Benchmark for EuB6 (Pm-3m)

Lattice constant a. Calculations give 4.089 Å with LDA, 4.14 Å with rev-vdW-DF2, 4.167 Å with HSE06, 4.14 Å with r²SCAN+D4, 4.145 Å with r²SCAN+rVV10, 4.154 Å with PBE, 4.167 Å with PBE0, 4.151 Å with r²SCAN, 4.166 Å with BEEF-vdW, 4.18 Å with revPBE, 4.152 Å with rVV10, 4.186 Å with BLYP, 4.144 Å with vdW-DF-cx and 4.116 Å with revPBE+D3. Experiment gives 4.17 Å (cubic) and 4.178 Å (CaB6 type, 300 K).

Net moment. Calculations give 0.968 μB/atom with PBEsol, 0.977 μB/atom with r²SCAN+D3, 0.975 μB/atom with r²SCAN+rVV10, 0.977 μB/atom with r²SCAN+D4, 0.984 μB/atom with BEEF-vdW, 0.995 μB/atom with HSE06, 0.974 μB/atom with rVV10, 1 μB/atom with PBE0, 0.997 μB/atom with HSE06+D3, 0.988 μB/atom with LDA, 0.974 μB/atom with rev-vdW-DF2, 0.979 μB/atom with r²SCAN, 0 μB/atom with PBE and 0.974 μB/atom with vdW-DF-cx. In the lab it is 1 μB/atom.

Highest zone-center phonon (calculated without LO-TO splitting). Calculations give 1286 cm⁻¹ with PBEsol, 1255 cm⁻¹ with r²SCAN and 1245 cm⁻¹ with PET-OMat-S (machine-learned potential). Measurements give 1264 cm⁻¹ (single crystal, 300 K, Raman scattering) and 1238 cm⁻¹ (300 K, A1g, highest of the Raman-active modes, Raman scattering).

Volume. Calculations give 10.28 Å³/atom with PET-OMat-S (machine-learned potential), 10 Å³/atom with PBE+D3, 10.23 Å³/atom with r²SCAN, 10.39 Å³/atom with LAK, 10.17 Å³/atom with PBEsol, at 300 K with vibrations, on the crystal relaxed again in that, 9.76 Å³/atom with LDA, 10.34 Å³/atom with HSE06, 10.48 Å³/atom with B3LYP, 10.33 Å³/atom with BEEF-vdW, 10.04 Å³/atom with PBEsol, 10.25 Å³/atom with PBE, 9.96 Å³/atom with revPBE+D3, 10.37 Å³/atom with r²SCAN, at 300 K with vibrations and 10.34 Å³/atom with PBE0. In the lab it is 10.51 Å³/atom (diffraction).

C11. Calculations give 455 GPa with r²SCAN, 446 GPa with HSE06, 445 GPa with rev-vdW-DF2, 471 GPa with HSE06+D3, 458 GPa with revPBE+D3, 436 GPa with PBE, 410.9 GPa with PET-OMat-S (machine-learned potential), 446 GPa with PBE0, 464 GPa with r²SCAN+D3, 442 GPa with optB86b-vdW, 456 GPa with r²SCAN0, 453 GPa with PBEsol, 442 GPa with vdW-DF-cx and 475 GPa with LDA. Experiment gives 415 GPa (single crystal, 200 K, ultrasonic).